β-trisilicon tetranitride, (0001) slab, 4.4 Å thick film; PBE; electron affinity: 4.65 eV; vs experiment: Si3N4 (amorphous): electron affinity = 2.1 eV
ZrSiC2 (P6_3mc), (11-20) slab, 6.6 Å thick film; PBEsol (remark: doubtful: the cells may differ in a second way, such as a distortion that only some of them made, so their differences needn't come from the stated change); surface energy: 1.32 J/m2
Ga4PAs3 (Amm2); PBEsol; calculated widest gap near the Fermi level: 0.430 eV; calculated gap between filled and empty levels: 0.430 eV; vs experiment: Ga4PAs3 (alloy, F-43m): band gap = 1.72 eV (film, photoluminescence)
Pt4Y3 (R-3), In at the Pt position (site 1 of 3), sublattice concentration 1/16; r²SCAN; substitution energy: 2.31 eV
FeSi2 (iron disilicide) (P4/mmm), neutral B interstitial, cell size N_atoms = 24; PBEsol (remark: doubtful); net spin moment of the cell: 0.001 μB
InBi2SbTe6 (Cm); PET-OMat-S+D3(BJ) (machine-learned potential); shear modulus (Hill average): 15.62 GPa; Young's modulus (Hill average): 40.80 GPa; highest zone-centre vibration of the computed cell: 148.2 cm⁻¹; energy of mixing from BiSbTe3 and BiInTe3 in the C2/m structure: -4.083 meV/atom
AlInPSb (R3m), neutral In vacancy, cell size N_atoms = 28; B3LYP (remark: doubtful: the step to a band edge, which was taken from another method's bands, may not hold here); calculated widest gap near the Fermi level: 0.844 eV; calculated gap between filled and empty levels: 0.477 eV
B11 ZrAg (P4/nmm), (110) surface, 4.9 Å film; r²SCAN; work function: 4.00 eV
Fe2B (iron hemiboride) (I4/mcm); PBE (remark: doubtful: it includes the strain energy of another functional's geometry); energy of formation: -0.27 eV/atom; vs experiment: formation enthalpy = -71.13 kJ/mol (298 K)
Al4GaInN6 (Cm); PET-OMat-S (machine-learned potential); volume: 11.6 Å³/atom
Ni2GeSi (Pmc21), (010) surface, 11.3 Å film; optB86b-vdW (remark: doubtful: it includes the strain energy of another functional's geometry); surface energy: 2.23 J/m2
Zn5S4Te (Cm), Se at the S position (site 2 of 4), sublattice concentration 1/12; PBEsol; calculated gap between filled and empty levels: 0.159 eV
YNbSi4 (Amm2); PBEsol; lattice constant a: 3.646 Å; lattice constant b: 3.643 Å; lattice constant c: 15.17 Å
ZrGeSi4O12 (C222); MACE-MPA-0+D3(BJ) (machine-learned potential); volume: 15.9 Å³/atom
Hf2SrBaO6 (Cmmm), neutral native Sr interstitial, cell size N_atoms = 30; BLYP; largest spin moment on one atom: 0.000 μB
VBrCl (Cm), Se substituting for Br, 1 in 12; PBE+D3(BJ); lattice constant a: 6.036 Å; lattice constant b: 3.665 Å; lattice constant c: 5.999 Å; mean distance from the doped site to its 3 nearest neighbours: 2.467 Å; change in volume per atom: -0.618 %